{"formula": "C16H2Br2F10N4", "sg": "P-1, No. 2", "case": "P = 6 GPa", "lab value": "C16H2Br2F10N4 (P-1) at ambient pressure: volume 12.45 Å³/atom (100 K, diffraction)", "xc": "HSE06+D3", "average volume per atom [Å3/atom]": 10.1}
{"formula": "GaAl2N3", "sg": "Amm2, No. 38", "xc": "r²SCAN", "a-axis length [angstrom]": 4.310, "cell parameter along the b axis [angstrom]": 3.303, "cell parameter along the c axis [angstrom]": 17.16, "density ρ [g/cm^3]": 4.504, "average nearest-neighbor distance [angstrom]": 1.900}
{"formula": "MnReIr8", "sg": "P4/m, No. 83", "case": "uud state", "xc": "MS1", "magnetization M [μB/atom]": 0.09}
{"formula": "FeNi5Al2", "sg": "I4/mmm, No. 139", "xc": "GGA-PBEsol", "formation energy per atom [eV atom⁻¹]": -0.37}